Calculated properties

Task: estimate the GGA-PBEsol result for the Si_Co defect in fct PtCo (1 in 16).
Answer: cell length a 2.668 angstrom, c-axis lattice parameter 3.645 angstrom, average bond length at the dopant site (12 nearest neighbors) 2.652 angstrom and change in cell volume per atom 0.170 %

Q: What does r2SCAN+D3(BJ) give for Hf3ZrS8 in C2/m?
A: The cell length a is 24.30 angstrom, the b lattice parameter is 3.641 angstrom, the c-axis lattice parameter is 6.303 angstrom and the cell angle beta (conventional cell) is 105.0 degrees.

Q: What does HSE06 give for Na3Bi in P-3c1?
A: The cell length a is 9.413 angstrom, the c-axis lattice parameter is 9.637 angstrom, the calculated density is 3.745 g cm⁻³, the average nearest-neighbor distance ⟨d_NN⟩ is 3.186 angstrom and the shortest nearest-neighbor distance is 3.149 angstrom.
In the lab, Na3Bi (P63/mmc) shows a density of 3.7 g/cm³.

Q: What does r²SCAN give for tetragonal Ni5Ir4 in I4/mmm?
A: The cell length a is 7.805 angstrom, the c-axis lattice parameter is 3.621 angstrom, the calculated density is 15.99 g cm⁻³, the average nearest-neighbor distance ⟨d_NN⟩ is 2.575 angstrom and the mean separation ⟨d⟩ between nickel and its 12 closest neighbors is 2.589 angstrom.

Task: estimate the r²SCAN result for tetragonal Pd5YSi in P4/mmm.
Answer: cell length a 4.011 angstrom and c-axis lattice parameter 7.096 angstrom

Task: estimate the GGA-PBEsol result for P substituting for O (2-fold site) in GdSeO3Cl in Pnma (1 in 12).
Answer: cell length a 7.708 angstrom, b lattice parameter 7.008 angstrom, c-axis lattice parameter 8.918 angstrom, d_avg (doped site to nearest atom) 2.225 angstrom and change in cell volume per atom 7.214 %

Task: estimate the HSE06 result for tetragonal InKRb2F6.
Answer: cell length a 6.420 angstrom and c-axis lattice parameter 9.313 angstrom
In the lab, it shows a = 6.421, c = 9.101 Å (270 K, diffraction).

Task: estimate the r²SCAN result for triclinic TiZr3N4 in P-1.
Answer: cell length a 3.190 angstrom, b lattice parameter 5.519 angstrom and c-axis lattice parameter 5.527 angstrom